Computed values

formula  symmetry  case  method  result  measured
sodium gold lead telluride (NaAuPbTe2)  P-1  Sc atom occupying a Pb lattice site, 1-in-6 replacement  DFT-PBEsol  substitution energy -1.4 eV  -
D03-ordered triiron aluminide  -  Pd atom occupying an Al lattice site, 1-in-8 replacement  PET-OMat-S (machine-learned potential)  substitution energy 1.3 eV  -
Ru-Ni-Ag-Al compound Ru2NiAgAl6  Amm2  neutral Ni antisite on the Ru site (next to 9 Al, 1 Ni and 4 Ru), 30-atom simulation cell  DFT-PBEsol  DOS within ~0.4 eV of EF 0.297 states/eV per atom  -
iron aluminum boride (Fe3Al2B2)  Cmmm  (110)-oriented surface, 8.5 Å thick film  optB88-vdW  DOS within ~0.2 eV of EF 0.669 states/eV per atom; spin polarization around the Fermi energy -14.87 %; largest atomic spin magnetic moment 2.078 μ_B  -
Sr-Pd-In-Sn compound Sr2PdIn2Sn4  I4/mmm  Ba atom occupying a Sr lattice site, 1-in-8 replacement  DFT-HSE06  substitution energy -0.3 eV  -
HgZn2Se3  Cc  (010) surface, 6.2 Å film  Stillinger-Weber (force field)  surface energy 0.7 J/m^2  -
LaNbO4 (lanthanum niobate)  Cmc21  -  DFT-PBEsol  atomic volume 13 Å³ per atom  LaNbO4 (C2/c): volume = 13.95 Å³/atom (diffraction)
Ag2Cu4BiAsSe8  Amm2  -  rVV10  DOS within ~0.4 eV of EF 0.573 states/eV per atom; mixing energy relative to AgCu2AsSe4 and AgCu2BiSe4 in the I-42m structure 7.879 meV atom⁻¹  -